Calculated properties

Formula	Symmetry	Case	Method	Relative coherence contribution to the lattice thermal conductivity at room temperature (BTE, machine-learned potential) [%]	MLIP-BTE ratio of four-phonon to total scattering for heat-conducting modes at room temperature [%]	Phonon mean free path at 50% cumulative lattice thermal conductivity at room temperature (BTE, machine-learning potential) [nm]	a-axis lattice thermal conductivity at room temperature (BTE, machine-learned potential) [W/m·K]	b-axis lattice thermal conductivity at room temperature (machine-learned interatomic potential, phonon BTE) [W/m·K]	Lattice contribution to the c-axis thermal conductivity at room temperature from Boltzmann transport theory with a machine learning potential (MLP) [W/m·K]	lab value
Ag2MgSnSe4	I-4	temperature: 300	Boltzmann equation in PET-MAD, on a structure that the potential relaxed and DFT didn't	20.51	30.7	11.5	0.60	0.60	0.49	-
AgRbSe	P6₃/mmc	temperature: 300	Boltzmann equation in PET-MAD, on a structure that the potential relaxed and DFT didn't	6.00	24.0	14.1	1.61	1.61	0.85	-
BiB₃O₆	P2₁/c	temperature: 300	Boltzmann equation in PET-MAD, on a structure that the potential relaxed and DFT didn't	19.44	5.1	5.2	2.55	1.49	2.16	-
NiAs₂	Pa3̄	temperature: 300	Boltzmann equation in PET-MAD, on a structure that the potential relaxed and DFT didn't	0.90	5.6	105.1	27.70	27.70	27.70	-
Ti₂AlAsO₈	Immm	temperature: 300	Boltzmann equation in PET-MAD, on a structure that the potential relaxed and DFT didn't	4.93	10.0	26.7	12.82	13.01	17.63	-
Pb₂GeTa₄O₁₃	P1	temperature: 300	Boltzmann equation in PET-MAD, on a structure that the potential relaxed and DFT didn't	31.60	9.2	3.4	1.43	1.73	1.51	-
Cu₂GeO₄	I4₁/amd	temperature: 300	Boltzmann equation in PET-OMat, on a structure that the potential relaxed and DFT didn't	3.57	6.8	41.3	18.96	18.96	3.47	-
MgAlSbTe	Pna21	temperature: 300	Boltzmann equation in PET-MAD, on a structure that the potential relaxed and DFT didn't	0.61	11.5	184.3	9.32	10.05	12.23	-
AlReGe	I4mm	temperature: 300	Boltzmann equation in PET-MAD, on a structure that the potential relaxed and DFT didn't	0.25	4.6	55.6	20.10	20.10	20.49	-
Ta₂Sr₂BaSi₂N₈	Pca2₁	temperature: 300	Boltzmann equation in PET-MAD, on a structure that the potential relaxed and DFT didn't	42.48	11.5	13.2	1.00	1.02	1.32	-
ZnCdNI	Pbca	temperature: 300	Boltzmann equation in PET-MAD, on a structure that the potential relaxed and DFT didn't	27.88	15.6	6.6	0.76	2.05	0.71	-
thortveitite-type Lu₂Si₂O₇	-	temperature: 300	Boltzmann equation in PET-MAD, on a structure that the potential relaxed and DFT didn't	2.86	12.3	55.9	8.36	5.86	7.75	thermal conductivity 4.4 W/(m K) (295 K)
Cd₆TeO₆F₆	R3̄	temperature: 300	Boltzmann equation in PET-MAD, on a structure that the potential relaxed and DFT didn't	19.00	10.0	36.3	2.71	2.71	2.18	-
Bi₂GeO₅	Cmc2₁	temperature: 300	Boltzmann equation in PET-MAD, on a structure that the potential relaxed and DFT didn't	26.00	15.0	5.9	1.06	1.36	1.79	-
scheelite YLiF₄	-	temperature: 300	Boltzmann equation in PET-MAD, on a structure that the potential relaxed and DFT didn't	8.85	6.1	26.5	5.27	5.27	6.53	thermal conductivity 5.3 W/(m K) (in the basal plane, 300 K), thermal conductivity 7.2 W/(m K) (along c, 300 K)
V₂CaO₅	Pmmn	temperature: 300	Boltzmann equation in PET-OMat, on a structure that the potential relaxed and DFT didn't	7.74	10.7	6.7	4.09	4.97	2.63	-